crystal & symmetry & case & functional & remark & result & measured \\
\hline
monoclinic Y₆AsSe₅ & C2/m & - & PET-OMAD-S (machine-learned potential) & - & shear modulus (Hill average) 29.79 GPa; Young's modulus (Hill average) 79.88 GPa; Poisson's ratio (Hill average) 0.341; longitudinal speed of sound in a polycrystal 4.535 km/s; transverse speed of sound in a polycrystal 2.228 km/s; elastic Debye temperature 261.4 K & - \\
trigonal ZnO (zinc oxide) & P3m1 & cadmium dopant on a zinc site (Cd_Zn) (site 6 of 6), 1 out of 18 & DFT-r2SCAN & - & theoretical widest gap near the Fermi level 1.036 eV; theoretical gap between filled and empty levels 1.036 eV & undoped ZnO (P63mc): band gap = 3.2 eV (bulk) \\
monoclinic InAl₅As₆ & Pm & - & PET-MAD-S 1.6 (machine-learned potential) & - & energy of formation -0.6 eV/atom & - \\
trigonal Mg₂Y₃In & P3̄m1 & - & DFT-HSE06 & - & density of states within about 0.4 eV of the Fermi level 0.622 states/eV per atom & - \\
AgPS & Pnma & (100) surface, 11.8 Å film & MS-B86bl & - & theoretical smallest direct gap 0.633 eV & - \\
Ru₄Ir₄Co & - & (100) slab, about 8 Å thick, orientation given in the ordered crystal's axes, with platinum in place of the outermost iridium & DFT-PBEsol & - & density of states within about 0.2 eV of the Fermi level 1.171 states/eV per atom; spin polarisation near the Fermi level -9.60 %; largest spin moment on one atom 1.282 μB & - \\
rhombohedral Sr₂PtAl(112̄0) surface & R3m & t_film = 6.5 Å & DFT-PBEsol & - & density of states within about 0.2 eV of the Fermi level 0.834 states/eV per atom & - \\
CaAu2AgAl2 & P-3m1 & (11-20) surface, 8.9 Å film & DFT-PBEsol & - & surface energy 1.1 J/m2 & - \\
monoclinic La₃Ru₂Sn₇ & P2/m & - & DFT-HSE06 & - & density of states within about 0.4 eV of the Fermi level 0.488 states/eV per atom & - \\
L12 Fe₃Ge & - & - & BEEF-vdW & - & density of states within about 0.4 eV of the Fermi level 0.856 states/eV per atom; spin polarisation near the Fermi level -39.08 %; largest spin moment on one atom 2.285 μB & ordered moment = 2.2 μB (for Fe, by magnetisation measurements) \\
monoclinic CuC₄N₂H₄Cl₂ & C2/m & 2D form, 1L & BEEF-vdW & - & largest spin moment on one atom 0.524 μB & - \\
monoclinic Cs₈Ag₃AuBi₄ & C2/m & - & PBE0 & - & theoretical band gap 1.9 eV & - \\
tetragonal HfTiN₂(001) surface & I4₁/amd & t_film = 4.4 Å & PET-OMat-S (machine-learned potential) & - & surface energy 1.2 J/m2 & - \\
monoclinic Cd₆Zn₄Se₂TeS₇ & Pm & - & MACE-MPA-0 (machine-learned potential) & - & bulk modulus 48 GPa & - \\
tetragonal Ti₂W₂CN & I4̄m2 & - & optPBE-vdW & doubtful: it includes the strain energy of another functional's geometry & energy of formation -0.6 eV/atom & - \\
monoclinic AgNCO & P2₁/m & bromine dopant on a carbon site (Br_C), 1 out of 8 & DFT-HSE06 & doubtful: it includes the strain energy of another functional's geometry & substitution energy 5.4 eV & - \\